At the DFT-LDA level, gadolinium silver silicide (GdAg3Si2) (P6/mmm, hexagonal) shows a largest spin moment on one atom of 6.971 μB.
At the HSE06@PBE level, bismuth aluminum oxide (BiAlO3) (R3m, rhombohedral) (+2.4% biaxial strain in the (0001) plane) shows a calculated band gap of 4.07 eV.
As measured, unstrained NiTe (NiAs type, P63/mmc) has a = 3.965 Å (X-ray powder diffraction) and a density of 8.5 g/cm³ (X-ray density, X-ray powder diffraction). According to DFT (PBEsol), NiAs-type nickel(II) telluride (P63/mmc, hexagonal) (-2% uniaxial strain along [0001]) has a lattice constant a of 3.996 Å, a lattice constant c of 5.077 Å, a density of 8.814 g/cm³, a mean distance to the nearest neighbour of 2.586 Å, a shortest distance from Te to its first shell of neighbours of 2.633 Å and a longest distance from Te to its first shell of neighbours of 2.633 Å.
At the SevenNet-0 (machine-learned potential) level, O6Pb2SSe (Pm, monoclinic) (-2% biaxial strain in the (010) plane) shows a volume of 15.7 Å³/atom.
According to DFT (PBE), CGd3Sb (Pm-3m, cubic) (+4.5% shear strain between [110] and [001]) has a largest spin moment on one atom of 6.836 μB, an energy relative to the unstrained cell of 6.310 meV/atom and a shear stress of 1.851 GPa.
In experiments on AlAs (zinc blende, F-43m), the highest zone-centre phonon is 363 cm⁻¹ (Raman). According to DFT (PBE), wurtzite AlAs (P63mc) (remark: without LO-TO splitting) has a highest zone-center phonon frequency of 349 cm-1.
Measurements on NbO2 (I41/a) find a volume of 11.68 Å³/atom (diffraction). According to RPBE, rutile niobium dioxide has a volume of 12.2 Å³/atom.
According to DFT (PBEsol), magnesium zinc oxide (Mg5ZnO6) (C2/m, monoclinic) (-2.4% biaxial strain in the (001) plane) has an energy relative to the unstrained cell of 12.42 meV/atom and a mean in-plane stress, positive in tension of -9.063 GPa.